At the HSE06 hybrid DFT level, tetragonal Mn2O3Zn (P-4m2) shows a calculated smallest direct band-gap energy E_g,dir of 1.90 eV and a mass density of 4.86 g/cm^3.
According to r2SCAN+rVV10, triclinic Ag3I14Ti3 (P1) has a calculated smallest direct band-gap energy E_g,dir of 0.51 eV.
At the DFT (PBE) level, Al2CoO4 spinel shows a calculated smallest direct band-gap energy E_g,dir of 1.20 eV. Experiment gives Al2CoO4 (Fd-3m) a band gap of 3.9 eV (powder, nanostructure, diffuse reflectance).
At the r2SCAN meta-GGA level, rhombohedral Ba4Mn3NbO12 (R-3m) shows a calculated smallest direct band-gap energy E_g,dir of 0.10 eV.
According to HSE06 hybrid DFT, tetragonal ordered Zr0.75Ti0.25O2 (I-42m) has a calculated smallest direct band-gap energy E_g,dir of 5.20 eV.
According to HSE06 hybrid DFT, orthorhombic ClISn (Pnma) has a calculated smallest direct band-gap energy E_g,dir of 3.17 eV and a calculated electronic band gap E_g with SOC included of 2.95 eV.
According to HSE06 hybrid DFT, RbPdH (Cmcm) has a calculated smallest direct band-gap energy E_g,dir of 1.85 eV.
At the r2SCAN+U level, orthorhombic LaNaO4V (Cmcm) shows a calculated smallest direct band-gap energy E_g,dir of 1.07 eV.
At the HSE06 hybrid DFT level, RbAgS (Pnma) shows a calculated smallest direct band-gap energy E_g,dir of 3.21 eV.
According to r2SCAN meta-GGA, lacunar spinel AlMo4S8 (F-43m) has a calculated smallest direct band-gap energy E_g,dir of 0.44 eV.
At the HSE06 hybrid DFT level, orthorhombic Cs2O2 (Immm) shows a calculated smallest direct band-gap energy E_g,dir of 3.29 eV.
According to HSE06+D3, monoclinic Cl2Pd (C2/m) has a calculated smallest direct band-gap energy E_g,dir of 2.80 eV, a mass density of 4.30 g/cm^3 and an energy above the convex hull of competing phases of 20 meV/atom. In the lab, Cl2Pd (phase not stated) shows a density of 4 g/cm³ (291 K).